Simulation summary

rVV10 predicts that a 2D slab of ordered Sn$_{0.5}$Ge$_{0.5}$Se [Pmc2$_1$] (thickness of 3 layers) (remark: doubtful) has an IP of 4.99 eV.
PBEsol+D3 gives the (010) Al1 As2 Ga2 Sb1 surface [Cm] (slab thickness = 8.4 Å) an IP of 4.87 eV.
HSE06@PBE predicts that the (100) surface of YAl3N4 [C2/m] (9.9 Å film) has an IP of 4.64 eV.
DFT (PBEsol) predicts that the (11$\bar{2}$0) ordered HgS$_{0.5}$Se$_{0.5}$ surface [P3m1] (slab thickness = 4.2 Å) has an IP of 5.40 eV.
HSE06 hybrid DFT predicts that a neutral Ti-on-Mg antisite (TiMg) in a sheet of magnesium titanate (MgTiO$_3$) (30-atom supercell) (remark: doubtful) has an IP of 2.12 eV.
DFT (PBEsol) predicts that the (111) surface plane of germanium (Ge) (H-terminated 13.3 Å slab) has an IP of 4.43 eV.
Experiment gives the (110) surface of TiO2 (P42/mnm) an ionisation energy of 8.2 eV ((110) face). r²SCANh predicts that the (110) rutile titanium dioxide surface (slab thickness = 9.7 Å) has an IP of 8.26 eV.
DFT (PBE) gives the (100) surface of orthorhombic MgSiN2 [Pna21] (13.3 Å film) an IP of 4.78 eV.